{"compound": "Te₅Se (100)", "space_group": "C2", "system": "17.6 Å thick", "method": "PBEsol", "mean nearest-neighbor separation [angstrom]": 2.762, "distance between the top and bottom atomic planes of the slab [angstrom]": 16.35, "closest atom–atom distance [angstrom]": 2.625}
{"compound": "ScAlSb₂ (112̄0)", "space_group": "R3m", "system": "8.9 Å thick", "method": "HSE06", "remark": "doubtful: the cells may differ in a second way, such as a distortion that only some of them made, so their differences needn't come from the stated change", "valence band maximum below the vacuum level [eV]": 5.38}
{"compound": "ordered ZnS₀.₅Te₀.₅", "space_group": "R3m", "system": "Se_S, site fraction 1/7", "measured": "undoped ZnS0.5Te0.5 (alloy): band gap 2.36 eV", "method": "PBE0@PBE", "theoretical largest eigenvalue gap in the neighborhood of the Fermi level [eV]": 1.830, "theoretical ε(lowest unoccupied) − ε(highest occupied) [eV]": 1.830}
{"compound": "layered Li₂MnO₃", "space_group": "C2/m", "system": "Pt_Li (site 2 of 3), site fraction 1/12", "method": "revPBE", "remark": "doubtful: it includes the strain energy of another functional's geometry", "substitutional energy [eV]": 5.99}
{"compound": "δ-hafnium nitride (001)", "system": "15.9 Å thick", "measured": "HfN (Fm-3m): work function 3.7 eV", "method": "PBEsol", "work function Φ [eV]": 2.40}
{"compound": "MgCl2", "space_group": "Pmma", "system": "sheet, 3 layers", "method": "r²SCAN+D3(BJ)", "hole eff. mass (directional harmonic avg.) [m_e]": 1.074}
{"compound": "ordered Cd₀.₅Zn₀.₅O", "space_group": "P3m1", "system": "Ni_Zn, site fraction 1/9", "method": "AM05", "total spin magnetic moment of the cell [μB]": 2.08, "largest local spin magnetic moment μ_spin [μB]": 1.615}
{"compound": "HfVSe4", "space_group": "P2/m", "system": "sheet, 2 layers", "method": "PBE", "work function Φ [eV]": 5.37}
{"compound": "dinickel silicide (Ni₂Si)", "space_group": "Fm3̄m", "system": "(110)-oriented surface, 9.4 Å thick", "measured": "Ni2Si (Pnma): work function 4.94 eV", "method": "PBE", "work function Φ [eV]": 4.89}
{"compound": "germanium nitride (Ge₃N₄)", "system": "(0001) film, around 8 angstroms thick, outermost nitrogen swapped out for phosphorus", "method": "LDA", "electron affinity χ [eV]": 5.08}
{"compound": "ferroelectric lithium niobate", "space_group": "R3c", "measured": "band gap 4.19 eV (ultraviolet reflectivity)", "method": "HSE06", "theoretical energy gap [eV]": 4.86}
{"compound": "tetragonal Pt₃Al", "space_group": "P4/mbm", "system": "Pd_Pt (site 1 of 3), site fraction 1/24", "method": "PBEsol", "a-axis lattice constant [angstrom]": 5.439, "c lattice constant [angstrom]": 7.861, "doped-site bond distance d_avg, averaged over the 12 nearest neighbours [angstrom]": 2.722, "volume change per atom [%]": -0.105}
{"compound": "In2GaAs3", "space_group": "P3m1", "system": "(11-20) surface, 4.3 Å film", "method": "PBE", "electron affinity χ [eV]": 3.65}
{"compound": "B20 cobalt monosilicide", "space_group": "P2₁3", "method": "LDA", "volume [Å^3/atom]": 10.3}
{"compound": "Ca₆AuMg", "space_group": "C2/m", "method": "PBE", "volume [Å^3/atom]": 34.8}
{"compound": "ordered Hf₀.₅Zr₀.₅", "system": "(11-20) film, thickness t ≈ 10 Å", "method": "AM05", "work function Φ [eV]": 2.58}
{"compound": "NbAs", "space_group": "I41md", "system": "(110) surface, 7.3 Å film", "method": "SevenNet-0 (machine-learned potential)", "surface energy per unit area [J/m²]": 1.38}
{"compound": "berndtite (tin disulfide)", "space_group": "P3̄m1", "system": "sheet, 2-layer", "measured": "SnS2 (P-3m1): ionisation energy 6.44 eV (single crystal, 300 K, slight surface contamination, possible band bending, XPS)", "method": "LDA", "valence band maximum below the vacuum level [eV]": 6.83}
{"compound": "CsCl-type CsI", "space_group": "Pm-3m", "system": "neutral I vacancy, 32-atom cell", "measured": "undoped CsI (Pm-3m): band gap 6.2 eV", "method": "PBE", "theoretical largest eigenvalue gap in the neighborhood of the Fermi level [eV]": 3.152, "theoretical ε(lowest unoccupied) − ε(highest occupied) [eV]": 0.024}
{"compound": "ordered Mg₀.₅Zn₀.₅O", "space_group": "R3̄m", "system": "V_O (q = 0), 64 atoms per supercell", "method": "PBEsol", "mean outward relaxation of the nearest neighbours around the defect [angstrom]": -0.052, "maximum host-atom displacement [angstrom]": 0.202}
{"compound": "TaNbWSe4S2", "space_group": "Cm", "method": "PBE+D3(BJ)", "average interlayer spacing [angstrom]": 6.205}
{"compound": "ThOs₂B₂", "space_group": "Fddd", "system": "La_Th, site fraction 1/6", "method": "PBEsol", "substitutional energy [eV]": 0.26}
{"compound": "VFe2CoN", "space_group": "Pmmm", "method": "PBEsol", "remark": "doubtful", "electronic density of states near the Fermi level (within about 0.4 eV) [states/eV per atom]": 0.902, "spin polarization near E_F [%]": -11.58, "largest local spin magnetic moment μ_spin [μB]": 2.243, "energy relative to the composition-weighted average of VFe₃N and VCo₃N in their P4/mmm forms [meV per atom]": -19.89}
{"compound": "cubic Ag2O", "space_group": "Pn-3m", "system": "P substituting for O, 1 in 8", "method": "PBE", "theoretical ε(lowest unoccupied) − ε(highest occupied) [eV]": 0.000}
{"compound": "wurtzite magnesium oxide (112̄0)", "space_group": "P6₃mc", "system": "9.9 Å thick", "measured": "bulk MgO (rock-salt, Fm-3m): band gap 8.0 eV (approximate value)", "method": "HSE06@PBE", "theoretical lowest direct band-gap energy E_dir [eV]": 4.739}
{"compound": "InAl6", "space_group": "C2/m", "system": "(100) surface, 4.7 Å film", "method": "PBEsol", "work function Φ [eV]": 4.13}
{"compound": "Na₃PN₂O₆", "space_group": "Imm2", "method": "SevenNet-0 (machine-learned potential)", "θ_D from the mean sound velocity [K]": 246.7}
{"compound": "ordered In₀.₈Ga₀.₂Te", "space_group": "R3̄m", "method": "SevenNet-0 (machine-learned potential)", "bulk elastic modulus [GPa]": 32}
{"compound": "Pt3ZnO6", "space_group": "Cmmm", "system": "neutral Pt vacancy (4-fold site), 30-atom cell, from the pure elements", "method": "r2SCAN", "formation energy [eV]": 3.05}
{"compound": "TiPN₃", "space_group": "Amm2", "system": "Fe_Ti, site fraction 1/6", "method": "PBEsol", "remark": "doubtful: the moment doesn't fit the electron count, so bands are partly filled on this k-mesh", "total spin magnetic moment of the cell [μB]": 3.778, "largest local spin magnetic moment μ_spin [μB]": 2.753}
{"compound": "nickel subsulfide (Ni₃S₂)", "system": "(10-11) film, around 8 angstroms thick, outermost nickel swapped out for chromium", "method": "PBE", "work function Φ [eV]": 3.87}
{"compound": "B1 magnesium sulfide", "measured": "volume 17.61 Å³/atom (diffraction)", "method": "PBE+D3(BJ)", "volume [Å^3/atom]": 17.1}